DFT results

1. rhombohedral ordered InP₀.₄As₀.₆ [R3m], (11-20)-oriented surface, 4.3-Å-thick slab: PBE mean distance to the closest neighbouring atom 2.564 Å, height difference between the highest and lowest nuclei in the film 2.828 Å, shortest interatomic distance d_min 2.513 Å
2. orthorhombic Ti₃Sn: PET-MAD-S 1.6 (machine-learned potential) cell volume per atom 18.0 Å^3/atom
3. AsPI6 [R3]: LDA (VWN) me* 0.43 mₑ
4. Zr, slab cut parallel to the (0001) plane, about 13 Å thick, with titanium in place of the outermost zirconium: PBE electronic density of states near the Fermi level (within about 0.2 eV) 1.321 states/eV per atom, near-EF spin polarization 5.42 %, max. atomic spin moment ms 0.591 Bohr magnetons
5. Sn3S2Se4, sheet: PBEsol unit cell dimension a 6.496 Å, mean distance to the closest neighbouring atom 2.637 Å, vertical distance between the top and bottom atoms 3.206 Å, average distance from Se to its 3 nearest neighbors 2.698 Å
6. CrNbSe4 [P2/m], sheet, 2 layers: PBE net spin moment 0.44 μB per atom
7. 2H-SnS2 [P-3m1], sheet, 4 layers: LDA calculated smallest valence-to-conduction band gap at the same k-point 1.569 eV [experiment: bulk SnS2 (P-3m1): smallest direct gap 2.88 eV (optical measurement)]
8. orthorhombic ordered NbAs₀.₅P₀.₅ [Imm2], (010)-oriented surface, 8.5-Å-thick slab: RPBE work function φ 4.41 eV
9. MgZnO2 [P4/mmm], (110) surface, 8.6 Å film: PBE calculated smallest valence-to-conduction band gap at the same k-point 2.454 eV [experiment: MgZnO2 (alloy, P63mc): band gap 4.5 eV (film)]
10. antifluorite Li₂Se [Fm-3m], (111)-oriented surface, 3.4-Å-thick slab: PBEsol EA 1.63 eV
11. monoclinic V₂NbTe₆ [C2/m]: MACE-MPA-0 (machine-learned potential) bulk modulus 26 GPa
12. orthorhombic Fe₃Co₂Ni [Cmmm], Fe_Co×, supercell size: 24 atoms: PBE electronic density of states near the Fermi level (within about 0.4 eV) 0.924 states/eV per atom, near-EF spin polarization -63.67 %, total magnetization of the cell 49.83 Bohr magnetons, max. atomic spin moment ms 2.744 Bohr magnetons
13. GeSi3 [P21/m], (010) surface, 5.8 Å film, hydrogen-capped: RPBE (remark: doubtful: it includes the strain energy of another functional's geometry) surface energy referenced to the bulk and molecular H₂ 0.179 J m-2
14. trigonal ordered ZnS₀.₅Se₀.₅ [P3m1], (11-20)-oriented surface, 7.9-Å-thick slab: PBE mean distance to the closest neighbouring atom 2.335 Å, height difference between the highest and lowest nuclei in the film 6.472 Å, shortest interatomic distance d_min 2.269 Å
15. orthorhombic ordered Sn₀.₅Si₀.₂₅Ge₀.₂₅ [Imm2]: WC calculated band gap 0.00 eV
16. WMoSeTe3 [P3m1], P substituting for Se, 1 in 4: HSE06 (remark: doubtful: the step to a band edge, which was taken from another method's bands, may not hold here) calculated electronic gap between occupied and empty levels 0.000 eV
17. ordered PbTe₀.₇₅Se₀.₂₅, 2D slab: PBEsol (remark: doubtful: the cell and its end members may not have kept one structure) E_mix (reference: PbSe and PbTe sheets of the same type) 14.71 meV/atom
18. InAlO3 [R3c]: SevenNet-l3i5 (machine-learned potential) (remark: without LO-TO splitting) ω_max(Γ) 669 cm-1
19. monoclinic ordered TiSi₀.₇₅Ge₀.₂₅ [P2/m], Ge_Si× (next to 2 Ge, 2 Si and 8 Ti), supercell size: 32 atoms: rev-vdW-DF2 electronic density of states near the Fermi level (within about 0.4 eV) 0.633 states/eV per atom
20. TiCoNi2Si2 [Pmc21], (010) surface, 6.8 Å film: LDA mean distance to the closest neighbouring atom 2.291 Å, height difference between the highest and lowest nuclei in the film 5.585 Å, shortest interatomic distance d_min 2.160 Å
21. triclinic Zr₃CN₂ [P-1], Nᵢ×, supercell size: 24 atoms: PBE maximum host-atom displacement Δr_max 0.201 Å
22. rhombohedral ordered PbS₀.₅Se₀.₅ [R-3m], Pb_Se×, supercell size: 28 atoms: PBEsol (remark: doubtful) total magnetization of the cell 0.189 Bohr magnetons, max. atomic spin moment ms 0.030 Bohr magnetons
23. L12 NiPt3 [Pm-3m], neutral O interstitial, 32-atom cell: r²SCAN electronic density of states near the Fermi level (within about 0.4 eV) 1.100 states/eV per atom, near-EF spin polarization -36.34 %, max. atomic spin moment ms 1.123 Bohr magnetons
24. zinc-blende AlP [F-43m], (110) surface, 3.9 Å film: HSE06@PBE ionization energy 6.54 eV
25. In8SeS5 [P2/m]: LDA cell volume per atom 24.3 Å^3/atom
26. rhombohedral CdHgSeTe [R3m], Sb_Se, 1 out of 7: PBEsol (remark: doubtful) total magnetization of the cell 0.199 Bohr magnetons, max. atomic spin moment ms 0.026 Bohr magnetons
27. wilkmanite (Ni₃Se₄) [C2/m], (110)-oriented surface, 3.5-Å-thick slab: PBEsol (remark: doubtful: it includes the strain energy of another functional's geometry) surface energy γ 0.73 J m-2
28. tetragonal ordered MgSe₀.₂₅Te₀.₇₅ [P-4m2], P_Se, 1 out of 4: PBEsol total magnetization of the cell 1.003 Bohr magnetons, max. atomic spin moment ms 0.267 Bohr magnetons
29. rhombohedral Li₂RhPtGa₄ [R-3m], (10-10)-oriented surface, 6.3-Å-thick slab: r²SCAN electronic density of states near the Fermi level (within about 0.2 eV) 0.433 states/eV per atom
30. MnP-type PtSi: WC (remark: doubtful: it includes the strain energy of another functional's geometry) E_form -0.72 eV/atom [experiment: formation enthalpy -120 kJ/mol (298.15 K)]
31. trigonal Na₂PtC₂ [P-3m1], (11-20)-oriented surface, 9.1-Å-thick slab: HSE06@PBE calculated band gap 0.85 eV
32. tetragonal TaWMo [I4mm]: PBE electronic density of states near the Fermi level (within about 0.4 eV) 0.433 states/eV per atom